Computed values

* Sr3Mg2 [#123]: PET-OMAD-S (machine-learned potential) lowest zone-center optical phonon frequency (negative if imaginary) 34.07 1/cm
* TiIrCoGe [#119], (100) surface plane, 7.7 Å thick film: r²SCAN mean nearest-neighbour distance 2.490 Å, distance between the top and bottom atomic planes of the slab 6.314 Å, minimum nearest-neighbour distance 2.449 Å
* MnCoP6 [#12]: r²SCAN density of states within about 0.4 eV of the Fermi energy 0.271 states/eV per atom, spin polarisation of the electronic states near the Fermi level -90.20 %, largest atomic spin magnetic moment 2.168 μ_B
* Po [#221], (311) surface plane, 5.0 Å thick film: PET-MAD-S 1.6 (machine-learned potential) E_surf 0.35 J/m^2
* RbKAuBi [Ama2], Te substituting for Bi, 1 in 8: PET-OMat-S (machine-learned potential) substitution energy -0.79 eV
* Zn4SbPN6 [#8]: r²SCAN calculated band gap Eg 1.56 eV
* CdSn2O2Br2 [#12]: GGA-PBEsol calculated band gap Eg 1.85 eV
* layered perovskite Sr2RuO4, Cl-on-O substitution (next to 2 Ru), 25% Cl doping: HSE density of states within about 0.4 eV of the Fermi energy 0.239 states/eV per atom
* Ta3W2Mo4 [#164]: GGA-PBEsol density of states within about 0.4 eV of the Fermi energy 0.482 states/eV per atom
* RuCo2Cu [#160], Mn-on-Co substitution (site 4 of 4), 6.25% Mn doping: r²SCAN cell parameter a 2.578 Å, c 50.23 Å, average nearest-neighbor distance at the 12-coordinate dopant site 2.601 Å, relative change in mean atomic volume 0.616 %
* D019 Fe3Ga [#194], Na-on-Ga substitution, site fraction 1/6: r²SCAN density of states within about 0.4 eV of the Fermi energy 0.641 states/eV per atom, spin polarisation of the electronic states near the Fermi level -47.02 %, total magnetic moment per cell 45.74 μ_B, largest atomic spin magnetic moment 2.708 μ_B
* CaSn2Bi2 [Cmcm], neutral Sn vacancy (site 1 of 2), 30-atom cell, from the pure elements: HSE (remark: doubtful: it includes the strain energy of another functional's geometry) E_form 0.47 eV
* TiTaSn4 [#140], Bi-on-Ta substitution, site fraction 1/4: WC density of states within about 0.4 eV of the Fermi energy 0.674 states/eV per atom
* Ca2La2Ru [P4/mmm], neutral Ca vacancy (12-fold site), 30-atom cell, from the pure elements: GGA-PBEsol E_form 1.04 eV
* MoN [#63]: HSE density of states within about 0.4 eV of the Fermi energy 0.295 states/eV per atom
* ZrS [#129], Fe-on-Zr substitution, site fraction 1/16: r²SCAN cell parameter a 3.614 Å, c 5.534 Å, average nearest-neighbor distance at the 6-coordinate dopant site 2.533 Å, relative change in mean atomic volume 0.394 %
* MgIn2Ga2 [#127], (100) surface plane, 7.2 Å thick film: BEEF-vdW (remark: doubtful) density of states within about 0.2 eV of the Fermi energy 0.380 states/eV per atom
* Y2Rh2In [#71]: PBEsol+DMFT largest persistent d-electron local moment in the paramagnet 0.029 μ_B, highest instantaneous on-site magnetic moment of the d electrons 1.179 μ_B, quasiparticle mass renormalisation 1.045
* C40 NbSi2 [P6422], (11-20) surface, 8.7 Å film: r2SCAN+SOC density of states within about 0.2 eV of the Fermi energy 0.322 states/eV per atom
* Ti2NbAl5 [#139]: r²SCAN cell volume per atom 15.9 Å3/atom
* Al2NP [#8], (010) surface plane, 5.2 Å thick film: HSE calculated minimum direct band gap 1.798 eV
* TiV2 [#139]: BEEF-vdW density of states within about 0.2 eV of the Fermi energy 1.540 states/eV per atom, mean Fermi speed 2.639 10⁵ m/s
* stishovite (SiO2), C-on-Si substitution, site fraction 1/16: HSE cell parameter a 4.219 Å, c 2.651 Å, average nearest-neighbor distance at the 6-coordinate dopant site 1.892 Å, relative change in mean atomic volume 1.444 %
* ordered GaAs0.75Sb0.25 [#25], neutral As vacancy (site 1 of 2), 32-atom cell, chemical potentials of the pure elements: r²SCAN E_form 3.68 eV
* CsCl-type PdAl, Ge-on-Pd substitution, site fraction 1/16: SOGGA11 (remark: doubtful) substitution energy 2.21 eV
* NbWMo2 [F-43m], (110) surface, 4.5 Å film: HSE calculated band gap Eg 0.00 eV
* 3R-ScCuO2: r2SCAN+D3(BJ)-ATM cell volume per atom 12.6 Å3/atom; vs experiment: volume 12.75 Å³/atom (diffraction)
* V2MoRu3 [#123], neutral Ru vacancy (14-fold site), 24-atom supercell: r²SCAN mean outward NN displacement Δr around the defect -0.040 Å, maximum displacement of a host atom from its unrelaxed position 0.088 Å
* MnFeAl2 [#119], (100) surface plane, 7.2 Å thick film: LDA electron work function 4.69 eV
* ZnInAsSe [#160], (11-20) surface plane, 4.2 Å thick film: GGA-PBEsol E_surf 0.38 J/m^2
* ZrAg2 [#139]: PET-OMAD-S (machine-learned potential) cell volume per atom 18.3 Å3/atom
* YPt3Ga4 [P4/mmm], neutral Y vacancy, 32-atom cell, from the pure elements: MACE-MPA-0 (machine-learned potential) E_form 3.86 eV